First-principles data

1. Mo2S2SeTe, 2D sheet: RPBE calculated bandgap energy 1.3 eV
2. Hg2SSe [P3m1, no. 156], under biaxial strain of -1.5% in the (0001) plane: DFT-PBE softest optical mode frequency at q = 0 (negative if unstable) 21.85 cm⁻¹
3. Sn4Ge3C [P-43m, no. 215]: revTPSS (remark: doubtful) density of electronic states g(E) within roughly 0.2 eV on either side of the Fermi level 0.119 states/eV per atom
4. GeC [Pm, no. 6], +1% strain applied along the [100] axis: DFT-PBE atomic volume 13 Å³/atom
5. WLa2S6 [R-3, no. 148], 3 GPa: DFT-PBE a-axis lattice constant 6.735 angstrom, c-axis lattice parameter 14.64 angstrom, D_calc 5.665 g/cm3, mean distance to the closest neighbouring atom 2.480 angstrom, shortest center-to-vertex distance in the La coordination polyhedron 2.838 angstrom, longest La bond length in the first coordination shell 3.221 angstrom
6. NiCoLa2 [R3m, no. 160], 6 GPa: CHGNet 0.3.0 (machine-learned potential) (remark: doubtful: it relaxed to a cell whose proportions differ from the given one's by over 8%) atomic volume 22 Å³/atom
7. matlockite PbFCl, under biaxial strain of +1.5% in the (001) plane: GLLB-SC calculated smallest valence-to-conduction band gap at the same k-point 6.115 eV [experimental value: unstrained PbFCl (P4/nmm): optical gap 4.59 eV (single crystal, transmission edge)]
8. NiCuFe2 [R-3m, no. 166]: DFT-PBEsol magnetic moment 1.4 Bohr magnetons per atom
9. NiCoSi2 [P4mm, no. 99]: DFT-PBE density of electronic states g(E) within roughly 0.2 eV on either side of the Fermi level 0.459 states/eV per atom, mean magnitude of the group velocity on the Fermi surface 3.410 10⁵ m/s
10. Fe5Mn5B4Si2 [Cm, no. 8], under biaxial strain of -1% in the (001) plane: PET-OMat-S (machine-learned potential) atomic volume 10 Å³/atom
11. 2H-WSe2 [P6_3/mmc, no. 194], -2.4% strain applied along the [0001] axis: PBE+D3(BJ) average Poisson strain 0.167 %
12. SnBa3O4, 2D sheet: PBE+rVV10L (remark: doubtful) VBM depth below vacuum 3.1 eV